Simulation summary

Compound & Symmetry & Case & measured & Method & Remark & Result \\
\hline
MgCd3S4 & Cmcm & - & - & r2SCAN+rVV10 & - & volume 25.4 Å³ per atom \\
hexagonal Zr$_{5}$TlB$_{8}$Bi & P$\bar{6}$m2, hexagonal & - & - & r2SCAN+rVV10 & - & formation energy -0.89 eV per atom \\
cubic Cs$_{2}$SiI$_{6}$ & Fm$\bar{3}$m, cubic & - & - & DFT (r2SCAN) & - & shear modulus 6 GPa; Young's modulus 14 GPa \\
trigonal SrLuMgGa$_{2}$S$_{6}$F & P312, trigonal & - & - & hybrid DFT (HSE06) & - & calculated least direct gap 3.91 eV \\
triclinic AgBi$_{15}$O$_{8}$F$_{32}$ & P1, triclinic & - & - & r2SCAN+rVV10 & - & formation energy -2.31 eV per atom \\
orthorhombic Ga$_{3}$Al$_{2}$O$_{6}$(AsO$_{4}$) & Pmn2$_{1}$, orthorhombic & - & - & r2SCAN+rVV10 & - & electron effective mass 0.39 electron masses \\
GaOCl & Pca21 & - & - & HSE06+D3 & - & magnetic moment 0.00 μB per atom \\
WPt & Pmmn & - & - & DFT (r2SCAN) & - & volume 15.5 Å³ per atom \\
SrCa3N2F2 & R-3m & - & - & hybrid DFT (HSE06) & - & volume 16.3 Å³ per atom \\
orthorhombic Li$_{4}$Fe$_{3}$CrO$_{8}$ & C222, orthorhombic & - & - & r2SCAN+U & - & shear modulus 96 GPa; Young's modulus 235 GPa \\
triclinic InGa$_{3}$O$_{6}$ & P$\bar{1}$, triclinic & - & - & DFT (r2SCAN) & - & volume 11.4 Å³ per atom \\
CuTiSe2 & Pm & - & - & optB86b-vdW & - & largest atomic moment 0.74 μB; magnetisation 0.15 T; size of the spin polarisation at Fermi level 48 % \\
InGa2AlO6 & P21/m & - & - & DFT (r2SCAN) & - & magnetic moment 0.00 μB per atom \\
rhombohedral Ni$_{2}$PtCu$_{2}$Al$_{5}$ & R$\bar{3}$m, rhombohedral & - & - & DFT (r2SCAN) & - & shear modulus 61 GPa; Young's modulus 163 GPa \\
orthorhombic Co3NaO6 & No. 63 & - & - & DFT (r2SCAN) & - & density 4.36 g/cm³; energy above competing phases 12 meV/atom; cohesive energy 4.58 eV/atom; states at Fermi level 0.07 per eV per atom \\
triclinic LiSiSe$_{2}$ & P$\bar{1}$, triclinic & - & - & r2SCANh & - & volume 22.7 Å³ per atom \\
hexagonal HfPtGa & P$\bar{6}$2c, hexagonal & - & - & DFT (r2SCAN) & - & density 14.26 g/cm³; energy above competing phases -121 meV/atom; cohesive energy 6.00 eV/atom; states at Fermi level 0.34 per eV per atom \\
hexagonal NaSnN & P6$_{3}$mc, hexagonal & - & - & r2SCAN+rVV10 & - & exfoliation energy 111.5 meV/Å²; exfoliation energy without the dispersion term 92.9 meV/Å² \\
monoclinic Zn$_{2}$GaPN$_{4}$ & P2$_{1}$, monoclinic & - & - & hybrid DFT (HSE06) & - & calculated least direct gap 4.17 eV; calculated band gap with spin-orbit coupling 3.93 eV \\
tetragonal Bi$_{2}$O$_{3}$(101) surface & P$\bar{4}$2$_{1}$c, tetragonal & - & - & DFT (r2SCAN) & - & surface energy 0.37 J/m² \\
MnCo2Ir6 & Cmcm & - & - & DFT (r2SCAN) & - & shear modulus 150 GPa; Young's modulus 382 GPa \\
tetragonal CdZnBe$_{2}$Te$_{4}$ & I$\bar{4}$, tetragonal & - & - & r2SCAN+rVV10 & - & density 5.53 g/cm³; energy above competing phases 19 meV/atom; cohesive energy 3.06 eV/atom \\
orthorhombic RbKMgSiTe$_{2}$Se$_{2}$ & Cmm2, orthorhombic & - & - & r2SCAN+rVV10 & - & shear modulus 13 GPa; Young's modulus 32 GPa \\
trigonal GeS$_{2}$ & P$\bar{3}$, trigonal & - & GeS2 (phase not stated): density = 2.94 g/cm³ (287 K) & r2SCAN+D4 & - & density 3.68 g/cm³; energy above competing phases 130 meV/atom \\
MnScHf3N5 & Cm & - & - & DFT (r2SCAN) & - & volume 11.4 Å³ per atom \\
triclinic Ge$_{5}$Nb$_{12}$SiTe$_{24}$(100) surface & P$\bar{1}$, triclinic & - & - & r2SCAN+rVV10 & - & ionization energy 4.59 eV \\
cubic Na$_{2}$Ca$_{3}$Al$_{2}$F$_{14}$ & I2$_{1}$3, cubic & - & - & r2SCAN+U, scaled to measurement & - & energy of Mn²⁺'s emission from r2SCAN+U 2.40 eV \\
orthorhombic ZnGaPS & Pmn2$_{1}$, orthorhombic & - & - & DFT (r2SCAN) & - & magnetic moment 0.00 μB per atom \\
tetragonal Ba$_{2}$Ti$_{7}$O$_{10}$ & I4/mmm, tetragonal & - & - & DFT (r2SCAN) & the magnetic order is undecided & largest atomic moment 0.21 μB; magnetisation 0.10 T; size of the spin polarisation at Fermi level 17 %; lead of parallel spins over the best other order 0.0 meV per magnetic atom \\
tetragonal FeCr$_{2}$O$_{4}$ & I4$_{1}$/amd, tetragonal & - & FeCr2O4 (Fddd): band gap = 2.5 eV (single crystal, 10 K, optical conductivity onset from reflectivity) & DFT (r2SCAN) & - & calculated band gap 0.49 eV \\
tetragonal Cs$_{3}$CuSi$_{4}$ & P$\bar{4}$m2, tetragonal & nickel replacing copper & - & the study of a defect (r2SCAN, against HSE06's band edges) & - & defect's formation energy in mid-gap, under the growth that favours it 1.67 eV \\
SrPmCdF7 & P-1 & - & - & r2SCAN+rVV10 & - & shear modulus 42 GPa; Young's modulus 111 GPa \\